{"compound": "ScHAt2", "space_group": "No. 194", "method": "rVV10", "elastic constant C13 [GPa]": 10.16, "elastic constant C33 [GPa]": 40.24, "elastic constant C44 [GPa]": 6.02, "ν_VRH": 0.319}
{"compound": "WNb2TiN4", "space_group": "No. 156", "method": "HSE", "remark": "without LO-TO splitting", "highest optical phonon frequency at Γ [1/cm]": 654}
{"compound": "PtHgCl6", "space_group": "No. 12", "system": "-1.5% [001] uniaxial strain", "method": "MACE-MPA-0+D3(BJ) (machine-learned potential)", "remark": "without LO-TO splitting", "highest optical phonon frequency at Γ [1/cm]": 336}
{"compound": "IrGe2", "space_group": "No. 191", "method": "RPA@r2SCAN", "total-energy difference E − E_Fm-3m [meV per atom]": 818.4}
{"compound": "RbCd2BO3BrCl", "space_group": "R3", "method": "HISS", "volume [Å³ per atom]": 26}
{"compound": "PtGe2", "space_group": "Fm-3m", "method": "GGA-PBEsol", "maximum zone-centre phonon frequency ω_max of the modelled cell [1/cm]": 219.5}
{"compound": "vacancy-ordered double perovskite SnCs2Br6", "method": "LDA", "remark": "doubtful", "mean electronic dielectric constant ε_∞": 3.499, "directionally averaged long-wavelength refractive index": 1.871}
{"compound": "Nb2CuS5O", "space_group": "No. 1", "system": "+4.5% [010] uniaxial strain", "method": "r²SCAN", "min. optical phonon freq. at Γ (imag. as negative) [1/cm]": 82.03}
{"compound": "CoFe2Ge", "space_group": "No. 123", "method": "HSE", "total magnetic moment per atom [μB per atom]": 2.0, "expt.": "CoFe2Ge (F-43m): saturation moment per atom = 1.35 μB (polycrystal, 5 K, SQUID magnetometry at 5 T)"}
{"compound": "Ra2ErMoO6", "space_group": "Fm-3m", "method": "r²SCAN", "remark": "doubtful: the cell isn't fully relaxed", "volume [Å³ per atom]": 15}
{"compound": "Cu2Ti3", "space_group": "No. 139", "method": "optPBE-vdW", "min. optical phonon freq. at Γ (imag. as negative) [1/cm]": 143.0}
{"compound": "ordered Ti2Se0.5S0.5", "space_group": "No. 187", "method": "LDA", "calculated electronic band gap [eV]": 0.0}
{"compound": "B3N2Sb", "space_group": "No. 156", "method": "GGA-PBEsol", "ΔH_f [eV atom⁻¹]": 0.0}
{"compound": "PbAt2", "space_group": "No. 186", "method": "rVV10", "compression modulus [GPa]": 18}
{"compound": "ordered Mg0.75Cd0.25Te0.5S0.5", "space_group": "No. 35", "method": "PET-MAD-S 1.6 (machine-learned potential)", "compression modulus [GPa]": 46}
{"compound": "PdScAs", "space_group": "No. 216", "method": "GGA-PBEsol", "remark": "doubtful", "low-frequency dielectric constant": 22}
{"compound": "YLa3O4F4", "space_group": "No. 107", "method": "GGA-PBEsol", "remark": "doubtful", "electron effective mass [m0]": 2.67}
{"compound": "CuCaAsN", "space_group": "No. 129", "method": "r²SCAN", "intrinsic resistivity at 300 K [micro-ohm cm]": 16}
{"compound": "SnCsF2Br", "space_group": "No. 8", "system": "-0.75% [010] uniaxial strain", "method": "PBEsol+D3(BJ)", "calculated minimum direct band gap [eV]": 3.273}
{"compound": "ordered MgHf0.5Zr0.5Au2", "space_group": "No. 123", "system": "in the Mg2HfZrRh4 lattice", "method": "LDA", "DOS near E_F (about ±0.2 eV) [states/eV per atom]": 0.411}
{"compound": "Bi2Ba3O8", "space_group": "No. 166", "method": "r2SCAN+D3(BJ)", "direction-averaged hole mass m_h (harmonic mean) [m0]": 0.834}
{"compound": "RhNbGe", "space_group": "No. 216", "system": "+1% [110] uniaxial strain", "method": "GGA-PBEsol", "min. optical phonon freq. at Γ (imag. as negative) [1/cm]": 198.8}
{"compound": "GaV2C", "space_group": "No. 194", "system": "+3.6% [11-20] uniaxial strain", "method": "r2SCAN+SOC", "DOS near E_F (about ±0.2 eV) [states/eV per atom]": 0.579, "total energy per atom referenced to zero strain [meV per atom]": 13.23, "longitudinal stress in uniaxial tension (+) or compression (−) [GPa]": 9.822}
{"compound": "In3GaNAs3", "space_group": "Amm2", "method": "GGA-PBEsol", "ΔH_f [eV atom⁻¹]": 0.0}